According to GGA-PBEsol, rhombohedral ordered AlSb0.5P0.5 in R3m, rhombohedral has a calculated smallest direct gap of 0.362 eV.

According to GGA-PBE, rhombohedral Cu-In compound CuIn in R-3m, rhombohedral has a lattice constant a of 3.192 Å, a lattice constant c of 12.64 Å, a density of 7.965 g/cm³, a mean distance to the nearest neighbour of 2.799 Å, a shortest distance from In to its first shell of neighbours of 2.799 Å and a longest distance from In to its first shell of neighbours of 2.799 Å.

According to r2SCAN+rVV10, trigonal cadmium lead sulfide CdPbS2 in P3m1, trigonal (cell parameters taken from CdHgS2) (remark: without LO-TO splitting) has a highest zone-center phonon of 339 cm⁻¹.

At the GGA-PBE level, MgZrTa2O8 in Cm shows a lattice constant a of 15.92 Å, a lattice constant b of 3.738 Å, a lattice constant c of 5.251 Å, a density of 6.441 g/cm³, a mean distance to the nearest neighbour of 1.954 Å and a β of the conventional cell of 92.42 °.

At the SevenNet-0 (machine-learned potential) level, rhombohedral copper niobium oxide CuNbO3 in R-3, rhombohedral shows a lowest optical phonon at the zone centre (negative if imaginary) of 73.08 cm⁻¹.

According to GGA-PBEsol, orthorhombic ordered Sn0.5Si0.5O2 in Cmmm, orthorhombic has a lowest optical phonon at the zone centre (negative if imaginary) of 135.0 cm⁻¹, a mean electronic relative permittivity of 4.080 and a long-wavelength refractive index (mean over directions) of 2.020.

According to GW (G0W0@PBE), cubic BN (under uniaxial strain of -2.4% in the [110] direction) has a calculated smallest direct gap of 10.56 eV. As measured, BN (hexagonal layered, P63/mmc) has a smallest direct gap of 6.36 eV (film, 300 K, photocurrent excitation spectroscopy).

At the GGA-PBE level, Sc2Cr4Si5 in Ibam shows a magnetic moment of 0.1 μB per atom.